Computed values

## trigonal indium gallium sulfide InGaS2 (P-3m1), ε_biax = +1.5% in the (0001) plane
HSE06@PBE results
theoretical smallest direct gap: 1.472 eV

## Ga5AlAs6 (Cm), +1.6% uniaxial strain along [001], other dimensions held
GFN1-xTB (tight binding) results
energy relative to the unstrained cell: 1.767 meV/atom
uniaxial stress, positive in tension: 1.511 GPa

## trigonal lead cadmium telluride PbCdTe2 (P3m1)
GGA-PBE results
remark: doubtful: it includes the strain energy of another functional's geometry
formation energy: -0.32 eV/atom

## monoclinic Ru-Co-Ni compound RuCoNi (Cm), ε_biax = +2.4% in the (100) plane
GGA-PBEsol results
density of states within about 0.2 eV of the Fermi level: 1.385 states/eV per atom
spin polarisation near the Fermi level: -14.59 %
largest spin moment on one atom: 1.424 μB
energy relative to the unstrained cell: 13.35 meV/atom
mean in-plane stress, positive in tension: 7.351 GPa

## CsRbGeBrI5 (Imm2)
PET-OMAD-S (machine-learned potential) results
formation energy: -0.98 eV/atom

## hexagonal niobium tungsten telluride NbWTe4 (P-6m2)
rVV10 results
elastic constant C33: 47.58 GPa
elastic constant C44: 14.68 GPa

## tetragonal Cd2SSe (P4/mmm), under uniaxial strain of +1.6% in the [001] direction
r2SCAN+D4 results
lowest optical phonon at the zone centre (negative if imaginary): 41.83 cm⁻¹

## orthorhombic Sb3InO4Se2 (Amm2), at 8 GPa
GGA-PBEsol results
density of states within about 0.2 eV of the Fermi level: 0.078 states/eV per atom

## tetragonal strontium hafnium ruthenium oxide Sr2HfRuO6 (I4/m), ε_biax = +1% in the (100) plane
GGA-PBE results
density of states within about 0.2 eV of the Fermi level: 0.286 states/eV per atom
spin polarisation near the Fermi level: -99.03 %
largest spin moment on one atom: 1.403 μB
energy relative to the unstrained cell: 2.329 meV/atom
mean in-plane stress, positive in tension: 2.942 GPa

## h-BN (P63/mmc), +2% biaxial strain in the (0001) plane, other dimensions held
rev-vdW-DF2 results
energy relative to the unstrained cell: 22.59 meV/atom
mean in-plane stress, positive in tension: 19.66 GPa

## Sn2S3O12 (R-3), -1% biaxial strain in the (0001) plane
rev-vdW-DF2 results
energy relative to the unstrained cell: 0.193 meV/atom
mean in-plane stress, positive in tension: -0.415 GPa

## tetragonal LaBi2O4Cl (P4/mmm)
GW (G0W0 from PBE) results
theoretical band gap: 1.92 eV
experiment: LaBi2O4Cl (P21/c): band gap = 2.79 eV (powder, optical absorption edge)

## chalcopyrite CuGaSe2, at 6 GPa
GGA-PBEsol results
lattice constant a: 5.461 Å
lattice constant c: 10.86 Å
density: 5.974 g/cm³
mean distance to the nearest neighbour: 2.345 Å
shortest distance from Ga to its first shell of neighbours: 2.392 Å
longest distance from Ga to its first shell of neighbours: 2.392 Å
experiment: CuGaSe2 (chalcopyrite, I-42d) at ambient pressure: a = 5.6 Å (X-ray diffraction), density = 5.56 g/cm³

## cubic BaZrO3
GGA-PBE results
Poisson's ratio (Hill average): 0.238
longitudinal speed of sound in a polycrystal: 6.772 km/s
transverse speed of sound in a polycrystal: 3.970 km/s
elastic Debye temperature: 527.4 K
experiment: Poisson's ratio = 0.31, Debye temperature = 544 K (from elastic constants, ultrasonic pulse echo)

## trigonal indium gallium telluride InGa3Te4 (P3m1), ε_biax = +2% in the (0001) plane
MACE-MPA-0+D3(BJ) (machine-learned potential) results
energy relative to the unstrained cell: 6.054 meV/atom
mean in-plane stress, positive in tension: 1.528 GPa

## trigonal ZrGeO4 (P321), at 0.5 GPa
r²SCAN results
theoretical smallest direct gap: 4.622 eV

## monoclinic titanium tantalum vanadium carbide TiTa4VC4 (C2/m), ε_biax = +1% in the (001) plane
PET-OMat-S (machine-learned potential) results
volume: 12.4 Å³/atom

## sphalerite-type CdTe, under uniaxial strain of +1.2% in the [001] direction
PBE+D3(BJ) results
energy relative to the unstrained cell: 0.244 meV/atom
uniaxial stress, positive in tension: 0.201 GPa

## rhombohedral sodium tantalum niobium oxide Na2TaNbO6 (R3)
GW (G0W0 from PBE) results
theoretical band gap: 4.07 eV

## orthorhombic manganese copper fluoride Mn5CuF12 (Cmmm)
PBE+U results
lattice constant a: 6.923 Å
lattice constant b: 6.959 Å
lattice constant c: 9.969 Å

## trigonal hafnium zirconium titanium nitride HfZrTiN3 (P-3m1), ordered P-3m1 structure with 33% unlike-atom pairs
PET-OMAD-S (machine-learned potential) results
transverse speed of sound in a polycrystal: 3.933 km/s
elastic Debye temperature: 588.1 K

## In2SSe2 (P-3m1), -1% biaxial strain in the (0001) plane
r2SCAN+D3(BJ) results
theoretical smallest direct gap: 1.049 eV

## hexagonal TaTi2C2Si (P-6m2)
AM05 results
formation energy: -0.82 eV/atom

## α2-Ti3Al
PET-OMAD-S (machine-learned potential) results
volume: 16.1 Å³/atom
experiment: volume = 16.72 Å³/atom (300 K, diffraction)

## tetragonal strontium barium rhodium oxide SrBaRhO4 (I4mm)
GGA-PBEsol results
remark: doubtful
net magnetic moment: 0.12 μB/atom

## VSeTe, sheet, +1% uniaxial strain along a shortest lattice vector
GGA-PBEsol results
net magnetic moment: 0.33 μB/atom

## orthorhombic zirconium titanium oxide ZrTiO4 (Pmma), ε_biax = -1.5% in the (001) plane
GGA-PBE results
volume: 13.0 Å³/atom

## trigonal yttrium lutetium oxide YLuO3 (P3m1), ordered P3m1 structure with 50% unlike-atom pairs
GGA-PBE results
energy relative to the P3m1 order with 33% unlike pairs: -1.177 meV/atom

## monoclinic MgGeO3 (Cm)
GGA-PBE results
shortest distance from O to its first shell of neighbours: 1.733 Å
longest distance from O to its first shell of neighbours: 2.200 Å

## BeHgZn2S4 (P3m1)
GGA-PBE results
volume: 20.2 Å³/atom

## orthorhombic lead hafnium titanium oxide Pb2HfTiO6 (Imm2)
r²SCAN results
formation energy: -2.71 eV/atom

## hexagonal strontium gold arsenide SrAuAs (P63/mmc), ε_biax = +1.5% in the (10-10) plane
GGA-PBE results
lattice constant c: 8.735 Å
density: 7.662 g/cm³
mean distance to the nearest neighbour: 2.866 Å
shortest distance from Sr to its first shell of neighbours: 3.376 Å
longest distance from Sr to its first shell of neighbours: 3.429 Å
strain normal to the (10-10) plane: -0.866 %